According to TPSS, MoCrN<sub>2</sub> (space group P-3m1) (biaxially strained by +1% in the (10-10) plane) (remark: doubtful) has an average DOS within approximately ±0.2 eV of the Fermi level of 0.686 states/eV per atom and a mean Fermi velocity ⟨v<sub>F</sub>⟩ of 4.342 10⁵ m/s.
At the TPSS level, Fe2MnPt3Ni2 (space group Pmmm) (remark: not the ground state) shows an average DOS within approximately ±0.2 eV of the Fermi level of 0.759 states/eV per atom, a spin polarisation near the Fermi level of -39.80 % and a maximum site-projected spin moment of 3.327 μB.
According to PBE, double perovskite MoFeBa<sub>2</sub>O<sub>6</sub> has an average DOS within approximately ±0.2 eV of the Fermi level of 0.185 states/eV per atom, a spin polarisation near the Fermi level of -100 % and a maximum site-projected spin moment of 4.239 μB. In experiments on MoFeBa2O6 (Fm-3m), the ordered moment is 4.1 μB (for Fe, give or take 0.1, at 10 K, by neutron diffraction, on a powder).
According to r²SCAN, Sr2TiNbO6 (space group P4/mmm) (+1.6% biaxial strain in the (100) plane, other dimensions held) has an average DOS within approximately ±0.2 eV of the Fermi level of 0.215 states/eV per atom.
At the PBE level, Cd<sub>2</sub>TeS (space group P4/mmm) shows an average DOS within approximately ±0.2 eV of the Fermi level of 0.225 states/eV per atom, a mean Fermi velocity ⟨v<sub>F</sub>⟩ of 4.907 10⁵ m/s, a shear modulus (VRH average) of 26.60 GPa, a modulus of elasticity (Hill average) of 69.01 GPa, a c<sub>11</sub> of 90.28 GPa and a c<sub>12</sub> of 45.74 GPa.
At the optB86b-vdW level, BaSrFeBiO6 (space group F-43m) (at 4 GPa) (remark: not the ground state; doubtful) shows an average DOS within approximately ±0.2 eV of the Fermi level of 0.214 states/eV per atom and a spin polarisation near the Fermi level of -81.26 %.
At the PBEsol level, TiZrN<sub>2</sub> (space group R-3m) (biaxially strained by +1% in the (0001) plane) shows an average DOS within approximately ±0.2 eV of the Fermi level of 0.396 states/eV per atom, an E<sub>strain</sub> of 2.880 meV per atom and an avg. in-plane stress (+ = tension) of 4.551 GPa.
At the rev-vdW-DF2 level, TiTaAl6 (space group Cmmm) (-1.5% biaxial strain in the (010) plane) shows an average DOS within approximately ±0.2 eV of the Fermi level of 0.273 states/eV per atom.
At the PBE level, K5Ag3 (space group P3m1) shows an average DOS within approximately ±0.2 eV of the Fermi level of 0.514 states/eV per atom.
According to PBEsol, TiZrGe<sub>2</sub>Si<sub>2</sub> (space group F222) (biaxially strained by +1.5% in the (001) plane) has an average DOS within approximately ±0.2 eV of the Fermi level of 0.360 states/eV per atom, an E<sub>strain</sub> of 6.364 meV per atom and an avg. in-plane stress (+ = tension) of 4.044 GPa.
According to PBE, an isolated sheet of MoNbSe<sub>2</sub>Te<sub>2</sub> (under an in-plane biaxial strain of -1.5%) has an average DOS within approximately ±0.2 eV of the Fermi level of 0.492 states/eV per atom, an E<sub>strain</sub> of 3.807 meV per atom and an avg. in-plane σ<sub>2D</sub> (tension > 0) of -1.197 N/m.
According to PBEsol, FeCoPtNi (space group Pmmm) (+2% biaxial strain in the (001) plane) has an average DOS within approximately ±0.2 eV of the Fermi level of 0.768 states/eV per atom, a spin polarisation near the Fermi level of -49.48 %, a maximum site-projected spin moment of 2.852 μB, an E<sub>strain</sub> of 9.695 meV per atom and an avg. in-plane stress (+ = tension) of 6.415 GPa.
According to PBEsol, Au4InGe (space group P-6m2) (on the lattice of Cu4InGe) has an average DOS within approximately ±0.2 eV of the Fermi level of 0.361 states/eV per atom.
According to MS2, MoAs (space group I4<sub>1</sub>md) (lattice parameters set to NbAs values) has an average DOS within approximately ±0.2 eV of the Fermi level of 0.719 states/eV per atom and a mean Fermi velocity ⟨v<sub>F</sub>⟩ of 3.433 10⁵ m/s.
At the PBE level, Mn3Pt (space group Pm-3m) (remark: not the ground state) shows an average DOS within approximately ±0.2 eV of the Fermi level of 1.212 states/eV per atom, a mean Fermi velocity ⟨v<sub>F</sub>⟩ of 3.579 10⁵ m/s, a spin polarisation near the Fermi level of 15.66 %, a shear modulus (VRH average) of 174.1 GPa, a modulus of elasticity (Hill average) of 423.7 GPa and a c<sub>11</sub> of 415.7 GPa.
At the LDA level, Bi<sub>2</sub>Na (space group Fd-3m) (remark: doubtful: the k-mesh, or the interpolation on it, may be too coarse) shows an average DOS within approximately ±0.2 eV of the Fermi level of 0.616 states/eV per atom.